Computed values

In experiments on HfSe2 (1T, P-3m1) at ambient pressure, the smallest direct gap is 2.02 eV (reflectivity). 1T-HfSe2 in P-3m1 (at 2 GPa) was studied in HSE06 hybrid DFT (remark: doubtful: the step to a band edge, which was taken from another method's bands, may not hold here), where its calculated smallest valence-to-conduction band gap at the same k-point equals 1.970 eV.
Within HSE06 hybrid DFT, Sn2PtS4Se2 in P3m1 (at 1 GPa) is found to have a calculated band gap of 0.61 eV.
ordered SnReS3.5Se0.5 in Pm was studied in PBE+D3(BJ), where its atomic volume equals 19.8 Å³ per atom.
Th2Ag in I4/mcm was studied in SevenNet-l3i5 (machine-learned potential), where its formation energy equals -0.07 eV per atom.
Within PET-OMAD-S (machine-learned potential), SrZn2PAs in P4mm is found to have a wavenumber of the lowest-lying optical phonon at the Brillouin zone centre (negative if imaginary) of 73.46 1/cm.
A two-dimensional (2D) nanosheet of ordered GaTe0.5Se0.5 was studied in DFT (PBEsol) (remark: doubtful), where its conduction band minimum below the vacuum level equals 4.07 eV.
TaSnPt2Te8 in P2/m was studied in rev-vdW-DF2, where its electronic DOS in a window of about ±0.4 eV centered on the Fermi energy equals 0.574 states/eV per atom.
Experimentally, TiO2 (phase not stated) has a bulk modulus of 214 GPa. fluorite TiO2 in Fm-3m was studied in DFT (PBEsol), where its bulk modulus B0 equals 272 GPa.
HfSnO4 in P-4m2 was studied in SCAN, where its atomic volume equals 11.1 Å³ per atom.
When unstrained AlPO4 (phase not stated) is measured, the optical gap is 8.1 eV. Within HSE06@PBE, AlPO4 in I-4 (+2% biaxial strain in the (001) plane) is found to have a calculated band gap of 7.56 eV.
ordered Cd0.25Zn0.75Se0.5Te0.5 in Pm (+2.4% biaxial strain in (001), no Poisson relaxation) was studied in r2SCAN meta-GGA, where its E_strain equals 10.67 meV per atom and its direction-averaged in-plane stress σip (positive for tension) equals 2.603 GPa.
Within DFT-LDA, TaMoS2Te2 in P3m1 (at 3 GPa) is found to have a calculated band gap of 0.00 eV.
ThCN in C2/m was studied in r2SCAN meta-GGA, where its wavenumber of the lowest-lying optical phonon at the Brillouin zone centre (negative if imaginary) equals 92.83 1/cm, its relative permittivity εr (electronic contribution, averaged over directions) equals 6.550 and its n∞ (orientational average) equals 2.559.
Within optB88-vdW, FeRhPtAl in Pmmm (at 3 GPa) is found to have an atomic volume of 14.0 Å³ per atom.
Within HSE06 hybrid DFT, PbCd2S3 in Imm2 is found to have a calculated smallest valence-to-conduction band gap at the same k-point of 2.612 eV.
AuAg2Sn3 in Fmm2 (-3% [100] uniaxial strain, lateral dimensions fixed) was studied in DFT (PBE), where its electronic DOS in a window of about ±0.2 eV centered on the Fermi energy equals 0.335 states/eV per atom.
Within DFT (PBE), ordered Cd0.5Zn0.5O in P3m1 (at 10 GPa) is found to have a cell length a of 3.321 Å, a lattice constant c of 11.29 Å, a density ρ of 6.462 g/cm^3, a mean NN distance of 2.021 Å and an avg. NN distance at the Cd site (4 neighbors) of 2.151 Å.
Fe3Pt2Ni3 in P4mm was studied in rSCAN, where its magnetization M equals 1.48 μB/atom.
Sn2Pb4C3Ge3 in P3m1 was studied in DFT-LDA (remark: doubtful: it includes the strain energy of another functional's geometry), where its formation energy equals 0.86 eV per atom.
MoC in P6_3/mmc (at 10 GPa) was studied in CHGNet 0.3.0 (machine-learned potential), where its atomic volume equals 10.3 Å³ per atom.
When unstrained LaCo2As2 (I4/mmm) is measured, the saturation moment per atom is 0.2 μB (single crystal, 2 K, magnetization against field). Within DFT (PBEsol), LaCo2As2 in I4/mmm (keeping the LaPd2As2 lattice) is found to have a magnetization M of 0.40 μB/atom.
Within vdW-DF-cx, TiCoNiAl in P4mm is found to have an electronic DOS in a window of about ±0.2 eV centered on the Fermi energy of 0.959 states/eV per atom, a mean magnitude of the group velocity on the Fermi surface of 2.590 10⁵ m/s and a maximum spin magnetic moment on a single atom of 0.000 μ_B.
Within r2SCAN meta-GGA, spinel Y2CdS4 in Fd-3m (at 1 GPa) (remark: without LO-TO splitting) is found to have a maximum zone-center phonon frequency (no LO-TO splitting) of 342 1/cm.
CdIn2GeO6 in R3 was studied in DFT (PBEsol), where its cell length a equals 5.401 Å, its lattice constant c equals 14.31 Å, its density ρ equals 7.037 g/cm^3 and its mean NN distance equals 1.995 Å.